Computed values

Task: estimate the r2SCAN result for potassium uranium zirconium oxide (K₂UZrO₆) in Fm-3m, #225.
Answer: volume per atom 14.7 Å3/atom

Task: estimate the HSE06 result for Li2SrNb2O7 in Cmcm.
Answer: volume per atom 11.7 Å3/atom
In the lab, Li2SrNb2O7 (Cmcm) shows a volume of 11.74 Å³/atom (diffraction).

Q: What does r2SCAN+rVV10 give for VHgAsO₆ in P3, #143 (without spin polarization)?
A: The volume per atom is 11.4 Å3/atom.

Q: What does r2SCAN give for the Pd-Cu-Zn compound PdCuZn in Cmcm, #63?
A: The volume per atom is 13.2 Å3/atom.

Task: estimate the r2SCAN result for barium zinc sulfide (Ba₃ZnS₄) in Cmc2₁, #36.
Answer: volume per atom 27.4 Å3/atom

Task: estimate the r2SCAN result for actinium telluride (Ac₃Te₄) in I-43d, #220.
Answer: volume per atom 35.8 Å3/atom

Task: estimate the r2SCAN result for GeAsSe in Pnna.
Answer: volume per atom 27.1 Å3/atom
In experiments on GeAsSe (Pnna), the volume is 24.94 Å³/atom (diffraction).

Task: estimate the r2SCAN result for sodium lead fluoride (Na₂PbF₆) in P-31m, #162.
Answer: volume per atom 14.2 Å3/atom

Q: What does r2SCAN give for GdFeH6 in R-3m?
A: The volume per atom is 7.7 Å3/atom.

Q: What does r2SCAN give for lithium scandium oxide (LiScO₂) in I4₁/amd, #141?
A: The volume per atom is 10.1 Å3/atom.

Task: estimate the PBEsol result for the Mg-Zr-Pt compound MgZrPt in F-43m, #216.
Answer: volume per atom 21.0 Å3/atom

Task: estimate the r2SCAN result for LuNi2B in P6222.
Answer: volume per atom 12.8 Å3/atom

Task: estimate the r2SCAN result for SbNTeO₇ in C2, #5.
Answer: volume per atom 14.5 Å3/atom

Task: estimate the HSE06 result for chalcopyrite MgGeAs₂.
Answer: volume per atom 24.7 Å3/atom

Task: estimate the r2SCAN result for the Hf-Zn-Al compound HfZnAl in Imma, #74.
Answer: volume per atom 16.5 Å3/atom

Task: estimate the r2SCAN+rVV10 result for BeICl in I4₁/acd, #142.
Answer: volume per atom 26.9 Å3/atom